Computed values

Within r²SCAN, GdYCu2O2Te2 (space group No. 99) is found to have a largest on-site spin moment (sphere-integrated) of 6.85 Bohr magnetons.
Within r²SCAN, Ti3Fe4Si4 (space group No. 71) is found to have a largest on-site spin moment (sphere-integrated) of 2.09 Bohr magnetons, an average spin splitting within 1 eV below the valence band maximum of 0.069 eV, an average spin splitting in the lowest 1 eV of unoccupied states of 0.067 eV, a max. current spin polarization P_max of 28 % and an energy of the lowest competing magnetic order relative to the lowest altermagnetic order of 2.0 meV per magnetic atom.
Na2Mn3Cl8 (space group No. 166) was studied in r²SCAN+U, where its largest on-site spin moment (sphere-integrated) equals 4.51 Bohr magnetons.
Within r²SCAN, Sc2ZrFeCu2Al3 (space group No. 38) is found to have a largest on-site spin moment (sphere-integrated) of 2.20 Bohr magnetons.
Co4PtAl5 (space group No. 123) was studied in r²SCAN, where its largest on-site spin moment (sphere-integrated) equals 0.87 Bohr magnetons.
Within r²SCAN, Y2FeAgC (space group No. 123) is found to have a largest on-site spin moment (sphere-integrated) of 2.03 Bohr magnetons.
FeAl (space group No. 74) was studied in r²SCAN, where its largest on-site spin moment (sphere-integrated) equals 2.38 Bohr magnetons. In experiments on FeAl (Pm-3m), the ordered moment is 0 μB (for Fe).
Within r²SCAN, FeRhSn4 (space group No. 97) is found to have a largest on-site spin moment (sphere-integrated) of 2.67 Bohr magnetons.